{"compound": "tetragonal BaTiO3", "space_group": "P4mm", "system": "-1% biaxial strain in the (001) plane", "method": "PET-OMat-S (machine-learned potential)", "remark": "without LO-TO splitting", "highest-frequency Γ mode without LO–TO splitting [cm^-1]": 606, "experimental value": "unstrained BaTiO3 (tetragonal perovskite, P4mm): highest zone-centre phonon = 520 cm⁻¹ (powder, 300 K, Raman spectroscopy)"}
{"compound": "TiN (titanium nitride)", "system": "-1.5% equibiaxial strain in (001)", "method": "GFN1-xTB (tight binding)", "remark": "without LO-TO splitting", "highest-frequency Γ mode without LO–TO splitting [cm^-1]": 326}
{"compound": "wurtzite cadmium selenide", "system": "shear strain of +2.25% between the [112̄0] and [11̄00] directions", "method": "DFT (PBE)", "remark": "without LO-TO splitting", "highest-frequency Γ mode without LO–TO splitting [cm^-1]": 173}
{"compound": "hexagonal close-packed nickel", "method": "SevenNet-0 (machine-learned potential)", "remark": "without LO-TO splitting", "highest-frequency Γ mode without LO–TO splitting [cm^-1]": 324}
{"compound": "ReSeTe", "system": "nanosheet, at the lattice parameters of WSeTe", "method": "SevenNet-l3i5 (machine-learned potential)", "remark": "doubtful: it relaxed to a cell whose proportions differ from the given one's by over 8%; without LO-TO splitting", "highest-frequency Γ mode without LO–TO splitting [cm^-1]": 263}
{"compound": "Ca₃Ag₃PBi₂", "space_group": "#174", "method": "PET-OMat-S (machine-learned potential)", "remark": "without LO-TO splitting", "highest-frequency Γ mode without LO–TO splitting [cm^-1]": 223}
{"compound": "LiKSe", "space_group": "#129", "method": "r2SCAN+D3(BJ)", "remark": "without LO-TO splitting", "highest-frequency Γ mode without LO–TO splitting [cm^-1]": 382}
{"compound": "Al₃NP₂", "space_group": "#156", "system": "at the lattice parameters of Ga₃NP₂", "method": "PET-OMat-S (machine-learned potential)", "remark": "without LO-TO splitting", "highest-frequency Γ mode without LO–TO splitting [cm^-1]": 645}
{"compound": "wurtzite indium arsenide", "system": "-3% equibiaxial strain in (0001)", "method": "DFT-LDA", "remark": "without LO-TO splitting", "highest-frequency Γ mode without LO–TO splitting [cm^-1]": 230, "experimental value": "InAs (P63mc): highest zone-centre phonon = 217.2 cm⁻¹ (nanostructure, 78 K, Raman scattering)"}
{"compound": "PbCdIrFe", "space_group": "#99", "method": "SevenNet-l3i5 (machine-learned potential)", "remark": "without LO-TO splitting", "highest-frequency Γ mode without LO–TO splitting [cm^-1]": 176}
{"compound": "CdMgTe₂", "space_group": "#115", "method": "SevenNet-l3i5 (machine-learned potential)", "remark": "without LO-TO splitting", "highest-frequency Γ mode without LO–TO splitting [cm^-1]": 228}
{"compound": "CdSiO₃ (cadmium metasilicate)", "space_group": "#167", "method": "DFT (PBE)", "remark": "without LO-TO splitting", "highest-frequency Γ mode without LO–TO splitting [cm^-1]": 771}
{"compound": "ZnMgO₂", "space_group": "#156", "system": "+1.6% equibiaxial strain in (0001)", "method": "DFT (PBE)", "remark": "without LO-TO splitting", "highest-frequency Γ mode without LO–TO splitting [cm^-1]": 504}
{"compound": "GaSc₇N₈", "space_group": "#10", "method": "PET-OMat-S (machine-learned potential)", "remark": "without LO-TO splitting", "highest-frequency Γ mode without LO–TO splitting [cm^-1]": 650}
{"compound": "In₄P₂AsSb", "space_group": "#111", "method": "GFN1-xTB (tight binding)", "remark": "without LO-TO splitting", "highest-frequency Γ mode without LO–TO splitting [cm^-1]": 322}
{"compound": "TiCo₆SiGe₅", "space_group": "#183", "method": "MACE-MPA-0 (machine-learned potential)", "remark": "without LO-TO splitting", "highest-frequency Γ mode without LO–TO splitting [cm^-1]": 353}
{"compound": "In₂NAs", "space_group": "#156", "method": "PET-MAD-S 1.6 (machine-learned potential)", "remark": "without LO-TO splitting", "highest-frequency Γ mode without LO–TO splitting [cm^-1]": 539}
{"compound": "AlBN₂", "space_group": "#156", "method": "DFT (PBEsol)", "remark": "without LO-TO splitting", "highest-frequency Γ mode without LO–TO splitting [cm^-1]": 1020}
{"compound": "SnCdFe₄Mn₂", "space_group": "#166", "method": "MACE-MPA-0 (machine-learned potential)", "remark": "without LO-TO splitting", "highest-frequency Γ mode without LO–TO splitting [cm^-1]": 224}
{"compound": "BaTiS₃ (barium titanium sulfide)", "space_group": "#160", "method": "DFT (PBE)", "remark": "without LO-TO splitting", "highest-frequency Γ mode without LO–TO splitting [cm^-1]": 334, "experimental value": "BaTiS3 (hexagonal room-temperature phase, P63cm): highest zone-centre phonon = 385 cm⁻¹ (300 K, polarized Raman)"}
{"compound": "ZrSe₂ (zirconium diselenide)", "space_group": "#164", "system": "uniaxial strain ε = -1% along [11̄00]", "method": "MACE-MPA-0+D3(BJ) (machine-learned potential)", "remark": "without LO-TO splitting", "highest-frequency Γ mode without LO–TO splitting [cm^-1]": 229}
{"compound": "epsilon-cobalt monosilicide", "system": "+1.5% (111) biaxial strain, out-of-plane dimension fixed", "method": "PET-MAD-S 1.6 (machine-learned potential)", "remark": "without LO-TO splitting", "highest-frequency Γ mode without LO–TO splitting [cm^-1]": 423, "experimental value": "unstrained CoSi (B20 cubic, P213): highest zone-centre phonon = 423.4 cm⁻¹ (single crystal, 40 K, inelastic neutron scattering)"}
{"compound": "ScBCO", "system": "sheet, on the lattice of InBCO", "method": "DFT (PBE)", "remark": "without LO-TO splitting", "highest-frequency Γ mode without LO–TO splitting [cm^-1]": 718}
{"compound": "AlCoAg", "space_group": "#160", "method": "EAM (force field)", "remark": "doubtful: it relaxed to a cell whose proportions differ from the given one's by over 8%; without LO-TO splitting", "highest-frequency Γ mode without LO–TO splitting [cm^-1]": 273}
{"compound": "GeSe (germanium selenide)", "system": "nanosheet, strained -1% along both in-plane axes", "method": "PET-OMat-S (machine-learned potential)", "remark": "doubtful: it relaxed to a cell whose proportions differ from the given one's by over 8%; without LO-TO splitting", "highest-frequency Γ mode without LO–TO splitting [cm^-1]": 230}
{"compound": "Al₄Pd₄ZrSr", "space_group": "#99", "method": "MACE-MPA-0 (machine-learned potential)", "remark": "without LO-TO splitting", "highest-frequency Γ mode without LO–TO splitting [cm^-1]": 361}
{"compound": "GeZr₂SiO₈", "space_group": "#35", "system": "at the lattice parameters of HfZr₂SiO₈", "method": "DFT (PBE)", "remark": "without LO-TO splitting", "highest-frequency Γ mode without LO–TO splitting [cm^-1]": 735}
{"compound": "InAlNSb", "space_group": "P3m1", "system": "+2% uniaxial strain along [0001]", "method": "DFT (PBE)", "remark": "without LO-TO splitting", "highest-frequency Γ mode without LO–TO splitting [cm^-1]": 631}
{"compound": "SnCuO₂", "space_group": "#99", "method": "rev-vdW-DF2", "remark": "without LO-TO splitting", "highest-frequency Γ mode without LO–TO splitting [cm^-1]": 521}
{"compound": "VWN₂", "space_group": "#15", "method": "PET-OMat-S (machine-learned potential)", "remark": "without LO-TO splitting", "highest-frequency Γ mode without LO–TO splitting [cm^-1]": 670}
{"compound": "GaH₂F", "space_group": "#123", "method": "PET-MAD-S 1.6 (machine-learned potential)", "remark": "without LO-TO splitting", "highest-frequency Γ mode without LO–TO splitting [cm^-1]": 1717}
{"compound": "Nb₃Cr₂N₅", "space_group": "#187", "method": "PET-OMat-S (machine-learned potential)", "remark": "without LO-TO splitting", "highest-frequency Γ mode without LO–TO splitting [cm^-1]": 657}